Calculated properties

monoclinic ThSnTe3 in P21/m, No. 11 | DD-RSH-CAM | calculated E_g: 0.96 eV
rhombohedral bismuth tribromide in R-3, No. 148 | HSE12 | calculated E_g: 3.92 eV
orthorhombic silver antimony ditelluride in Amm2, No. 38, lattice parameters set to AuSbTe2 values | r2SCAN | calculated E_g: 0.00 eV; vs experimental value: unstrained AgSbTe2 (rocksalt, Fm-3m): band gap 0.01 eV
tetragonal Ba3CaS4 in P4/mmm, No. 123 | HSE06 | calculated E_g: 3.07 eV
orthorhombic SrCaIrPtSn4 in Amm2, No. 38, +0.5% (001) biaxial strain | HISS | calculated E_g: 0.00 eV
orthorhombic Pb2CdSnTe4 in F222, No. 22 | HSE06 | calculated E_g: 0.00 eV
HP2-silicon(IV) sulfide | GW (G0W0 from r2SCAN) | calculated E_g: 4.33 eV
monoclinic HfMo2Se4Te2 in Cm, No. 8 | HSE06 | calculated E_g: 0.00 eV
trigonal Nb3Mn5Co3Zn in P3m1, No. 156, -0.75% [0001] uniaxial strain | r2SCAN (remark: doubtful) | calculated E_g: 0.00 eV
hexagonal WZr2S4Se2 in P-6m2, No. 187 | GFN1-xTB (tight binding) (remark: doubtful: it relaxed to a cell whose proportions differ from the given one's by over 8%) | calculated E_g: 0.00 eV
Sb2AsS2 in C2/m, +0.75% biaxial strain in the (001) plane | HSE06+D3 | calculated E_g: 0.58 eV
tetragonal NaLiMoO4 in I-4, No. 82 | DD-RSH-CAM | calculated E_g: 9.00 eV
cubic tripotassium hexafluoroaluminate, relaxed from Immm | DSH | calculated E_g: 12.89 eV
rhombohedral Y3VCo8 in R3m, No. 160 | mBEEF | calculated E_g: 0.00 eV
trigonal RbLiGeF6 in P312, No. 149 | PBEsol | calculated E_g: 6.21 eV
rhombohedral NaIF6 in R-3m, No. 166 | HSE06 | calculated E_g: 4.99 eV
orthorhombic TaNbN2 in Imm2, No. 44, -3% (001) biaxial strain | HSE06@PBE (remark: doubtful: the step to a band edge, which was taken from another method's bands, may not hold here) | calculated E_g: 0.74 eV
CdAl2HfO6 in P-6m2 | r2SCAN | calculated E_g: 0.00 eV
tetragonal Nb2TaAu2 in I4/mmm, No. 139 | r2SCAN | calculated E_g: 0.00 eV
tetragonal La2Pd4Al3Si in P-4m2, No. 115, +1.6% (100) biaxial strain | optB86b-vdW | calculated E_g: 0.00 eV
trigonal Sc6SeTe8 in P3m1, No. 156, +2% (0001) biaxial strain | HSE06 | calculated E_g: 1.21 eV
rhombohedral SrPdSb2O6 in R3, No. 146 | rSCAN | calculated E_g: 0.79 eV
trigonal CdZn2SeTe2 in P3m1, No. 156, +0.75% [11-20] uniaxial strain | TPSSh | calculated E_g: 0.89 eV
tetragonal K2SF2Cl4 in I4/mmm, No. 139, lattice parameters set to K2SeF2Cl4 values | HSE06 | calculated E_g: 2.88 eV
monoclinic Cu2SiSe3 in Cc, No. 9, -0.8% (010) biaxial strain | N12-SX | calculated E_g: 1.52 eV
cubic germanium monotelluride in Fm-3m, No. 225 | PBEsol | calculated E_g: 0.17 eV; vs experimental value: GeTe (R3m): optical gap 0.8 eV (crystalline, approximate absorption edge, probably Burstein-shifted above the true gap)
L21 Ni2CuSn, [110] axis strained by +3%, remaining dimensions unchanged | rev-vdW-DF2 | calculated E_g: 0.00 eV
orthorhombic aluminium tetraoxycarbide in Cmc21, No. 36 | HSE06 | calculated E_g: 5.22 eV
gamma-TaNO, +0.75% [100]/[010] shear strain | HSE06 | calculated E_g: 3.34 eV; vs experimental value: unstrained TaNO (C2/m): optical gap 2.15 eV (roughly, at an unstated temperature)
cubic indium monobismuthide in Fm-3m, No. 225 | HSE06 | calculated E_g: 0.00 eV
rhombohedral Mn3GaVSe8 in R3m, No. 160, +1% (0001) biaxial strain | HSE06 (remark: doubtful) | calculated E_g: 0.00 eV
SnO in Pmn21, +1.8% shear strain between [001] and [010] | HSE06+D3(BJ) | calculated E_g: 2.06 eV; vs experimental value: unstrained SnO (P4/nmm): band gap 0.7 eV (indirect, optical absorption)